DFT results

formula	space group	case	method	result	experimental value
1T-LiTiSe<sub>2</sub>	-	-	r²SCAN	mass density 4.70 g/cm3; energy relative to competing phases -28 meV/atom; cohesion energy 4.25 eV/atom; total DOS at the Fermi energy 0.26 per eV per atom	-
KCaBi	#216	-	r²SCAN	volume per atom 41 Å³ per atom	-
Li7SbSi2O10	C2/m	-	a learned potential, on a structure that the potential relaxed and DFT didn't	volume after relaxation with a machine-learning interatomic potential instead of DFT 8.04 Å³ per atom; ΔE<sub>f</sub> with both energy and relaxation from an ML potential instead of DFT -2.494 eV/atom; MLIP energy above competing phases (MLIP-relaxed structure, no DFT relaxation) 84 meV/atom	-
TlGaF<sub>4</sub>	#127	-	r²SCAN	volume per atom 15 Å³ per atom	-
cesium auride	#216	-	r²SCAN	calculated lowest direct bandgap 3.20 eV	-
palladium diarsenide	#58	wavelength: 633, thickness: 10	r²SCAN	chroma in the L*a*b* color space 3; flat-surface solar absorptance 44 %; daylight transmission through a film of thickness 10 nm 17 %; spectral width of the hyperbolic region 0.00 eV	-
2H-barium manganite	#194	-	r2SCAN+U	volume per atom 14 Å³ per atom	volume 13.54 Å³/atom (diffraction)
MgMnO3	R3c	-	r²SCAN	mass density 4.49 g/cm3; energy relative to competing phases 59 meV/atom; cohesion energy 5.09 eV/atom	-
Li2AlRhO4	C2/m	-	HSE	calculated lowest direct bandgap 3.76 eV	-
MgInGaTe4	I-4	gap: HSE06, wavelength: 589, thickness: 500	HSE06, changed by as much as spin-orbit coupling changes PBE's	calculated electronic band gap E<sub>g</sub> with SOC included 1.98 eV	-
La<sub>2</sub>O<sub>2</sub>I	#129	compare: mixture	RPBE	V<sub>RPBE</sub> 31.32 Å³ per atom; E<sub>form</sub> (GGA-RPBE) -2.704 eV/atom	-
MgGaCrS<sub>4</sub>	#74	-	r²SCAN	calculated lowest direct bandgap 1.33 eV	-